Calculated properties

[r2SCAN] yttrium orthoaluminate (YAlO3) in R-3c, (11-20) surface plane, 10.5 Å thick: surface energy = 1.53 J/m²
[PBE+D3(BJ)] monoclinic indium monoselenide: mean spacing of the layers = 4.211 Å
[PBEsol] TaN, (10-10) film, about 8 Å thick, with Nb for the outermost Ta: density of states within about 0.2 eV of the Fermi level = 0.416 states/eV per atom
[PBEsol] Ga4Sb3P in P-43m, Sn substituting for Sb, 16.7% Sn: density of states within about 0.4 eV of the Fermi level = 0.190 states/eV per atom
[SevenNet-0+D3(BJ) (machine-learned potential)] Y3NbO7 in Cmcm: formation energy = -3.37 eV per atom
[r²SCAN+D3(BJ)] ordered SnS1.75Te0.25 in P3m1, aluminum dopant on a tin site (site 4 of 4), Al doping level: 25%: density of states within about 0.4 eV of the Fermi level = 0.282 states/eV per atom
[PW91] CoNi2Si6 in Immm: density of states within about 0.2 eV of the Fermi level = 0.145 states/eV per atom
[r²SCAN+rVV10] WMo3SeTe7 in P3m1, antimony dopant on a tellurium site (site 4 of 7), Sb doping level: 14.3%: lattice constant a = 3.489 Å, lattice constant c = 27.97 Å, mean distance from the doped site to its 3 nearest neighbours = 2.769 Å, change in volume per atom = -1.689 %
[r2SCAN] Ga2Al3As5, (100) film, about 8 Å thick ({110} on the underlying cubic axes): electron affinity = 4.02 eV
[r2SCAN] iron oxychloride (FeOCl) in Pmmn, 2D sheet, 2-layer-thick film (remark: not the ground state): ionization energy = 6.95 eV
[PBEsol] gold (Au): volume = 17.0 Å³ per atom; vs measured: volume = 16.88 Å³/atom (293 K, diffraction)
[PBEsol] NaBiSSe in Pmn21, (100) surface plane, 4.2 Å thick: electron affinity = 3.06 eV